Computed values

| Crystal | Space group | Case | Functional | Volume [Å³ per atom] | lab value |
|---|---|---|---|---|---|
| ZnSiO3 | Pmma | - | r2SCAN+rVV10 | 11.1 | ZnSiO3 (C2/c): volume = 11.05 Å³/atom (diffraction) |
| Hf4BP3 | Pm-3m | at 1.5 GPa | DFT (PBEsol) | 16.4 | - |